Calculated properties

We ran r2SCAN on monoclinic ordered KHg0.5Cd0.5F3 (space group P21/c) and found that its hole effective mass perpendicular to the ab plane is 1.1 mₑ, its mh* (∥ b) is 1.4 mₑ and its effective hole mass parallel to a is 1.5 mₑ.
In experiments on MnSb2O6 (trigonal chiral layered, P321), the saturation moment per atom is 0.5444 μB (powder, in a saturating field, 2.4 K, pulsed-field magnetisation). When trirutile manganese antimonate is calculated with r²SCAN+U, the net spin moment is 0.00 μB/atom.
When CuC10N2H6Br6 (space group P-1) is calculated with HSE06, the maximum absolute site-projected moment within Cu spheres is 0.61 μ_B.
We ran r2SCAN on Rh3In4 (space group R-3m) and found that its real dielectric function ε1(633 nm) is -7.0 and its ε″(633 nm) is 15.
We ran r²SCAN+rVV10 on rhombohedral Nb6GdCsCl18 (space group R3) and found that its occupied Nb 4d band centre relative to the VBM is -3.21 eV, its n(Cl 3p) per atom summed over filled states is 5.3 and its occupied Cl 3p band centre relative to the VBM is -4.38 eV.
When orthorhombic TaTi2B4 (space group Immm) is calculated with r2SCAN, the C44 is 234 GPa, the C55 is 233 GPa and the C66 is 275 GPa.
When monoclinic Ir2Rh3Ni3 (space group C2/m) is calculated with r2SCAN, the density of states at the Fermi level is 1.21 per eV per atom.
We ran r²SCAN+rVV10 on C8H18N4O3 (space group C2/c) and found that its n(C 2p) per atom summed over filled states is 2.7, its occupied C 2p band centre relative to the VBM is -5.79 eV, its n(H 1s) per atom summed over filled states is 0.7, its occupied H 1s band centre relative to the VBM is -5.78 eV, its n(O 2p) per atom summed over filled states is 4.6 and its occupied O 2p band centre relative to the VBM is -3.93 eV.
We ran r2SCAN on tetragonal Pt2IrRh (space group P4/nmm) and found that its Rh 4d projected DOS at the Fermi level (states/eV per Rh atom) is 1.44, its Ir 5d projected DOS at the Fermi level (states/eV per Ir atom) is 1.37 and its Pt 5d projected DOS at the Fermi level (states/eV per Pt atom) is 0.94.
We ran r2SCAN on YV2Ge2 (space group I4/mmm) and found that its main component Vzz of the EFG tensor at Y is -4.40 ×10²¹ V/m², its yttrium electric field gradient (EFG) asymmetry parameter is 0.00, its main component Vzz of the EFG tensor at V is 0.63 ×10²¹ V/m², its vanadium electric field gradient (EFG) asymmetry parameter is 0.00, its absolute value of eQV_zz/h at the vanadium nucleus is 0.793 MHz and its highest ν_NQR(V) is 0.170 MHz.
We ran r2SCAN on orthorhombic PtIr2Rh (space group Pmm2) and found that its bare Drude plasma energy is 7.78 eV, its unscreened plasma energy (minimum over polarisation directions) is 6.99 eV, its quasi-static Q_LSPR (−ε1/ε2) at 633 nm is 0.96, its absorptance averaged over the solar spectrum in the opaque limit is 18 %, its visible light transmission (VLT) through a 10 nm film is 10 % and its spectral width of the hyperbolic regime is 0.00 eV.
We ran r²SCAN+rVV10 on tetragonal BiPdSr (space group I41md) and found that its density of states at the Fermi level is 0.37 per eV per atom.
We ran r²SCAN+rVV10 on CsGdTeSe (space group P63mc) and found that its absolute value of eQV_zz/h at the gadolinium nucleus is 84.9 MHz, its highest ν_NQR(Gd) is 42.5 MHz, its main component Vzz of the EFG tensor at Te is 1.32 ×10²¹ V/m², its tellurium electric field gradient (EFG) asymmetry parameter is 0.02, its main component Vzz of the EFG tensor at Se is -1.09 ×10²¹ V/m² and its selenium electric field gradient (EFG) asymmetry parameter is 0.04.
When orthorhombic GaCa3P (space group Pnma) is calculated with r²SCAN+rVV10, the ΔHf is -0.82 eV atom⁻¹.
When triclinic NbTa2Ti4 (space group P-1) is calculated with r2SCAN, the intraband plasma frequency is 3.05 eV, the √⟨v_F²⟩ is 2.12 ×10⁵ m/s, the product of resistivity and mean free path is 12.3 ×10⁻¹⁶ Ω m², the minimum plasma energy ħω_p is 2.83 eV, the maximum plasma energy ħω_p is 3.24 eV and the ρλ product along the best axis is 10.8 ×10⁻¹⁶ Ω m².
When rhombohedral KCuC2O6 (space group R-3) is calculated with r2SCAN, the Cu magnetic moment is 1.01 μ_B and the O magnetic moment is 0.12 μ_B.
When tetragonal Mg(BC4N4)2·2H2O (space group I-42d) is calculated with r²SCAN+rVV10 shifted to the HSE06 gap, the n∞ is 1.56, the electronic part of the relative permittivity (εel) is 2.43, the RI at 589 nm is 1.58, the zero-frequency electronic birefringence Δn(0) is 0.009, the optical anisotropy Δn (589 nm) is 0.010 and the Abbe no. is 52.
We ran r2SCAN on CsOsTaO6 (space group Imma) and found that its Os spin moment magnitude (with SOC) is 0.79 μ_B and its total spin mag. moment incl. SO coupling is 1.88 μB per formula unit.
When triclinic PbSc2Se4O12 (space group P1) is calculated with r2SCAN, the n(Pb 6s) per atom summed over filled states is 1.9, the occupied Pb 6s band centre relative to the VBM is -5.62 eV, the n(Pb 6p) per atom summed over filled states is 0.8, the occupied Pb 6p band centre relative to the VBM is -2.89 eV, the n(Sc 3d) per atom summed over filled states is 1.2 and the occupied Sc 3d band centre relative to the VBM is -3.27 eV.
When hexagonal SnGaNi6 (space group P-6m2) is calculated with r2SCAN, the first-neighbor distance r(Ni–Ni) is 2.45 Å, the NN Ni–Ga separation is 2.55 Å and the NN Ni–Sn separation is 2.58 Å.
When AcP5 (space group P21/m) is calculated with r2SCAN, the mean Ac Bader volume is 25.3 Å^3 and the mean P Bader volume is 23.2 Å^3.
We ran r2SCAN on scheelite-type sodium lanthanum tungstate (space group I-4) and found that its absolute value of eQV_zz/h at the lanthanum nucleus is 37.7 MHz and its highest ν_NQR(La) is 8.09 MHz.
We ran r2SCAN on Ca3ZnGa2 (space group P4/mmm) and found that its imaginary dielectric function ε2 (interband only) at 0.5 eV is 49, its imaginary dielectric function ε2 (interband only) at 0.75 eV is 23, its imaginary dielectric function ε2 (interband only) at 1 eV is 17, its imaginary dielectric function ε2 (interband only) at 1.25 eV is 14, its imaginary dielectric function ε2 (interband only) at 1.5 eV is 15 and its imaginary dielectric function ε2 (interband only) at 2 eV is 8.5.
When Mn2Fe3Zn (space group P4/mmm) is calculated with r2SCAN, the intraband plasma frequency is 3.22 eV, the √⟨v_F²⟩ is 3.29 ×10⁵ m/s, the product of resistivity and mean free path is 19.6 ×10⁻¹⁶ Ω m², the minimum plasma energy ħω_p is 2.46 eV, the maximum plasma energy ħω_p is 3.54 eV and the ρλ product along the best axis is 15.8 ×10⁻¹⁶ Ω m².